compound  symmetry  case  functional  remark  result  observed
rhombohedral Mg₂TiZrO₆  R3, #146  -  MACE-MPA-0 (machine-learned potential)  -  ΔHf -3.16 eV per atom  -
hcp Ag  -  uniaxial strain ∥ [0001]: -1%  LDA  without LO-TO splitting  maximum zone-center phonon frequency (no LO-TO splitting) 194 cm⁻¹  -
tetragonal NbP  I4₁md, #109  -  WC  -  K0 202 GPa  bulk modulus = 207 GPa (synchrotron XRD in a diamond anvil cell)
Hg5S3Se2  I-4m2  -  r²SCAN  -  second-order elastic constant C44 21.15 GPa; Poisson's ratio (Voigt–Reuss–Hill average) 0.383; speed of sound (longitudinal, polycrystalline) 3.107 km s⁻¹; transverse acoustic velocity vT in polycrystalline form 1.352 km s⁻¹; θD from the mean sound velocity 150.8 K  -
ZnHgSSe  R3m  -  HSE06  -  computed band gap 1.28 eV  -
GaAl2N2P  P21  +2% uniaxial strain along [100]  PBE  -  hole effective mass (harmonic mean over directions) 0.475 m_e; E_strained − E_unstrained 3.583 meV per atom; uniaxial stress (+ tensile, − compressive) 4.291 GPa  -
NbSi3C2Ge2  P3m1  at 6 GPa  PET-OMat-S (machine-learned potential)  -  cell volume per atom 14.1 A^3/atom  -
hexagonal NiAl₇  P-6m2, #187  -  EAM (force field)  doubtful: it relaxed to a cell whose proportions differ from the given one's by over 8%  cell volume per atom 15.6 A^3/atom  -
monoclinic ordered Sn₀.₅Si₀.₅O₂  C2, #5  -  vdW-DF-cx  -  conduction-band effective mass 0.68 m_e  -
half-Heusler ZrCoSb  F-43m, #216  -  PBE  without LO-TO splitting  maximum zone-center phonon frequency (no LO-TO splitting) 228 cm⁻¹  -
K2PtCl6-type Rb₂TiCl₆  -  -  r²SCAN  -  cell volume per atom 27.8 A^3/atom  volume = 27.13 Å³/atom (diffraction)
AlB2-type VB₂  -  -2% biaxial strain parallel to (0001)  LDA  -  density of states N(E) averaged over approximately EF ± 0.2 eV 0.427 states/eV per atom; average Fermi velocity 4.809 10⁵ m/s  -